We ran r²SCAN on NiAs-type niobium monosulfide (+1% (0001) biaxial strain) and found that its strain perpendicular to the (0001) plane is -0.768 %.
When CuAu-ordered Al0.5Ga0.5As (ε_[100] = +1%, uniaxial) is calculated with PET-OMAD-S+D3(BJ) (machine-learned potential), the strain energy is 0.685 meV/atom and the uniaxial tensile stress (negative in compression) is 0.981 GPa.
When luzonite-type In3GaAs4 [P-43m] is calculated with r2SCAN+rVV10, the ν (Hill average) is 0.280, the Vickers hardness predicted by an empirical model is 4.904 GPa, the polycrystalline longitudinal sound velocity is 4.374 km s⁻¹, the aggregate shear-wave velocity V_S is 2.418 km s⁻¹ and the Debye temperature from elastic constants is 268.4 K.
When tellurium [Pm-3m, No. 221] is calculated with LDA, the electronic density of states near the Fermi level (within about 0.4 eV) is 0.548 states/eV per atom.
Experimentally, InN (P63mc) has a band gap of 0.7 eV (photoluminescence). When w-indium nitride is calculated with HSE03, the calculated band gap is 0.39 eV.
When Cu2 Ga1 O4 Sc1 [P-3m1, No. 164] is calculated with SevenNet-0 (machine-learned potential), the V/N is 12.2 Å^3/atom.
We ran PBE+D3(BJ) on Hf5S3Se7 [Cm] and found that its calculated band gap is 0.42 eV.
We ran SevenNet-l3i5 (machine-learned potential) on Ba1 O6 Sr1 Ta2 [P4/mmm, No. 123] and found that its lowest zone-centre optic mode frequency (negative when imaginary) is 60.79 1/cm.
We ran SCAN on B1 In1 N2 [P-6m2, No. 187] (in the unit cell of GaBN2) and found that its electronic density of states near the Fermi level (within about 0.2 eV) is 0.185 states/eV per atom and its average Fermi velocity is 4.026 10⁵ m/s.
When Au6 B2 Gd3 Pt1 [R-3m, No. 166] is calculated with PBE+U, the E_form is -0.29 eV/atom.
We ran PBEsol on Hf2 N4 Nb1 Zr1 [Cmmm, No. 65] (ε = -4.5% along [001], all other strain components zero) and found that its electronic density of states near the Fermi level (within about 0.2 eV) is 0.330 states/eV per atom, its strain energy is 39.62 meV/atom and its uniaxial tensile stress (negative in compression) is -26.49 GPa.
We ran r²SCAN on SnHgS2 [P4mm] and found that its electronic density of states near the Fermi level (within about 0.2 eV) is 0.169 states/eV per atom and its average Fermi velocity is 8.875 10⁵ m/s.